DFT results

[DFT-HSE06] InYNa2Br6 [#146]: computed lowest direct bandgap = 4.16 eV, computed band gap in the presence of spin-orbit coupling = 4.00 eV
[DFT-HSE06] H2SeO4 [#19]: computed lowest direct bandgap = 5.79 eV, computed band gap in the presence of spin-orbit coupling = 5.73 eV
[DFT-HSE06] C5H4Br2S4 [#14]: computed lowest direct bandgap = 3.09 eV, computed band gap in the presence of spin-orbit coupling = 3.06 eV
[DFT-HSE06] MgCa2O3 [#164]: computed lowest direct bandgap = 6.01 eV, computed band gap in the presence of spin-orbit coupling = 5.72 eV
[DFT-HSE06] orthorhombic potassium borofluoride: computed lowest direct bandgap = 10.67 eV, computed band gap in the presence of spin-orbit coupling = 10.62 eV
[DFT-HSE06] ULa2K2Se6 [#12]: computed lowest direct bandgap = 2.67 eV
[DFT-HSE06] WNiLaNaO6 [#11]: computed lowest direct bandgap = 4.51 eV, computed band gap in the presence of spin-orbit coupling = 4.40 eV
[GW (G₀W₀@r2SCAN)] Bi4Ti3O12 [Pc]: computed lowest direct bandgap = 4.15 eV, VBM quasiparticle weight Z = 0.75, quasi-particle pole strength at the conduction band bottom = 0.80, computed band gap in the presence of spin-orbit coupling = 3.89 eV, computed lowest direct bandgap including spin-orbit interaction = 4.01 eV [experimental value: Bi4Ti3O12 (phase not stated): band gap = 2.9 eV]
[DFT-HSE06] UPdBaO6 [#163]: computed lowest direct bandgap = 2.97 eV, computed band gap in the presence of spin-orbit coupling = 2.76 eV, computed lowest direct bandgap including spin-orbit interaction = 2.76 eV
[DFT-HSE06] ordered CdSe0.5S0.5 [#156]: computed lowest direct bandgap = 1.73 eV, computed band gap in the presence of spin-orbit coupling = 1.63 eV
[DFT-HSE06] TlRbSiS3 [#12]: computed lowest direct bandgap = 3.49 eV, computed band gap in the presence of spin-orbit coupling = 3.06 eV, computed lowest direct bandgap including spin-orbit interaction = 3.31 eV
[DFT-HSE06] HgK2Br2Cl2 [#55]: computed lowest direct bandgap = 3.28 eV, computed band gap in the presence of spin-orbit coupling = 3.21 eV, computed lowest direct bandgap including spin-orbit interaction = 3.21 eV
[DFT-HSE06] VAg3SeS3 [#160]: computed lowest direct bandgap = 1.93 eV, computed band gap in the presence of spin-orbit coupling = 1.68 eV
[DFT-HSE06] Li3PuCl8 [R-3m]: computed lowest direct bandgap = 1.12 eV
[DFT-HSE06] NaAg2F3 [Pmmn]: computed lowest direct bandgap = 2.54 eV, computed band gap in the presence of spin-orbit coupling = 2.11 eV
[DFT-HSE06] YF3 (yttrium(III) fluoride) [#194]: computed lowest direct bandgap = 9.90 eV, computed band gap in the presence of spin-orbit coupling = 9.76 eV
[DFT-HSE06] VMgLiO4 [#63]: computed lowest direct bandgap = 5.22 eV, computed band gap in the presence of spin-orbit coupling = 5.06 eV [experimental value: band gap = 3.43 eV (powder, UV-Vis diffuse reflectance)]
[r2SCAN+rVV10] C18H14Cl2CoN4 [#7]: computed lowest direct bandgap = 2.01 eV
[DFT-HSE06] C18H15AlCl3P [#2]: computed lowest direct bandgap = 4.94 eV, computed band gap in the presence of spin-orbit coupling = 4.89 eV
[DFT-HSE06] RbAg2PSe3S [Cm]: computed lowest direct bandgap = 2.14 eV, computed band gap in the presence of spin-orbit coupling = 1.62 eV
[DFT-HSE06] Cu2LaBaO5 [#123]: computed lowest direct bandgap = 1.57 eV
[DFT-HSE06] SnGa2BaSe6 [#15]: computed lowest direct bandgap = 1.53 eV, computed band gap in the presence of spin-orbit coupling = 1.41 eV, computed lowest direct bandgap including spin-orbit interaction = 1.41 eV [experimental value: SnGa2BaSe6 (trigonal, R3): band gap = 1.95 eV]
[DFT-HSE06] Ga2RaAs2O7 [#155]: computed lowest direct bandgap = 5.61 eV, computed band gap in the presence of spin-orbit coupling = 5.47 eV, computed lowest direct bandgap including spin-orbit interaction = 5.60 eV
[DFT-HSE06] CuHgMn2O6 [C2/m]: computed lowest direct bandgap = 2.62 eV, computed band gap in the presence of spin-orbit coupling = 2.25 eV